Calculated properties

At the DFT (r2SCAN) level, C38H22 in P2_1/c, monoclinic (under 1 GPa) shows a hole effective mass mh* harmonically averaged over directions of 2.624 m_e.
At the hybrid DFT (HSE06) level, ordered Hg0.75Zn0.25S0.5Se0.5 in Cmm2, orthorhombic shows a computed minimum direct band gap of 0.661 eV and an optical transition energy (median) of 4.334 eV.
According to rVV10, TaNbTe in P4mm, tetragonal has a softest optical mode frequency at q = 0 (negative if unstable) of 31.99 cm-1.
According to HSE06+D3(BJ), C22H18O2 in P-1 (at 1 GPa) (remark: doubtful: the cell isn't fully relaxed) has a computed minimum direct band gap of 3.176 eV and a hole effective mass mh* harmonically averaged over directions of 3.458 m_e.
At the r2SCAN+D3(BJ) level, TlSe-type In0.5Ga0.5Se (under 1 GPa) shows an average volume per atom of 25 Å^3/atom.
According to evGW@r2SCAN, In6AlSb7 in R3, rhombohedral has a computed energy band gap of 0.4 eV.
At the r2SCAN+D3(BJ) level, ZrSnPtSe3Te3 in Cm, monoclinic shows a DOS within ~0.4 eV of EF of 0.183 states/eV per atom.
At the TASK level, Pd4In in Imma shows a DOS within ~0.2 eV of EF of 0.619 states/eV per atom.
According to rMS-RPBEl, NbIr2Al3 in P4/mmm, tetragonal has an E_f of -0.8 eV per atom.
According to vdW-DF3-opt1, BiSbP2Te6 in Cm, monoclinic has a DOS within ~0.2 eV of EF of 0.079 states/eV per atom.
At the MACE-MPA-0 (machine-learned potential) level, ordered HfVSi0.5Ge0.5 in Fmm2, orthorhombic shows an average volume per atom of 16 Å^3/atom.
At the hybrid DFT (HSE06) level, Sn4S3Te in C2/m shows a computed energy band gap of 0.0 eV.
At the DFT (r2SCAN) level, Ti5Ag3 in P4/mmm, tetragonal (remark: doubtful) shows a maximum spin magnetic moment on a single atom of 0.979 Bohr magnetons.
According to SevenNet-l3i5 (machine-learned potential), Sr3RhC3P2N in Pm, monoclinic has an E_f of -0.4 eV per atom.
At the PET-OMat-S (machine-learned potential) level, WRh2Al in P4/mmm shows a Hill shear modulus of 136.6 GPa, a Young's modulus (Voigt–Reuss–Hill average) of 344.2 GPa, an elastic stiffness c11 of 456.1 GPa, an elastic stiffness c12 of 109.4 GPa, an elastic stiffness c13 of 169.4 GPa and an elastic stiffness c33 of 347.5 GPa.
At the DFT (r2SCAN) level, KMg4As3 in R-3m, rhombohedral shows a hole effective mass mh* harmonically averaged over directions of 0.360 m_e.
At the TASK level, β-MnO2 in P42/mnm (-0.75% biaxial strain in the (001) plane) shows a computed energy band gap of 0.2 eV. When unstrained MnO2 (P42/mnm) is measured, the band gap is 0.26 eV (powder).
At the DFT (r2SCAN) level, GaBP2 in P-4m2, tetragonal shows a density of 3.780 g/cm^3, a ⟨dNN⟩ of 2.113 Å, a unit-cell edge length a of 3.489 Å, a c-axis lattice parameter of 5.142 Å and a mean P-site bond distance (CN = 4) of 2.173 Å.
At the PET-OMAD-S (machine-learned potential) level, V2Ti3Si4 in P2_1/c, monoclinic shows a softest optical mode frequency at q = 0 (negative if unstable) of 138.5 cm-1.
According to DFT-PBEsol, MnP-type IrSi in Pnma, orthorhombic (uniaxial [010] strain of +4.5%) has an average volume per atom of 14 Å^3/atom. Measurements on unstrained IrSi (Pnma) find a volume of 13.99 Å³/atom (diffraction).
According to DFT-PBEsol, Li4CdN2 in C2/m, monoclinic (biaxially strained by +2.4% in the (0001) plane, cell otherwise fixed) (remark: doubtful) has an electron effective mass of 0.62 m_e.
According to hybrid DFT (HSE06), FrK2NbO4 in I-42m (+3% shear strain between [110] and [001]) has an electron effective mass of 0.51 m_e.
At the MS-PBEl level, Zr3Co2Cu3 in P-62m, hexagonal (uniaxial [0001] strain of -0.75%) shows a DOS within ~0.2 eV of EF of 0.860 states/eV per atom.
According to r2SCAN+D3(BJ), C4N5S3 in P-1, triclinic (under 4 GPa) has a computed energy band gap of 0.0 eV.